Calculated properties

## Fr2BaCl4 in I4/mmm
DFT (PBEsol) results
remark: without LO-TO splitting
highest zone-center phonon: 227 cm-1

## Ni2AuAg in Fm-3m
GAM results
remark: without LO-TO splitting
highest zone-center phonon: 213 cm-1

## CuAu-type silver indium sulfide
BEEF-vdW results
volume: 26 Å³/atom
measured: AgInS2 (R-3m): volume = 19.76 Å³/atom (diffraction)

## CsPtH2 in Cmcm
r2SCAN meta-GGA results
remark: without LO-TO splitting
highest zone-center phonon: 1725 cm-1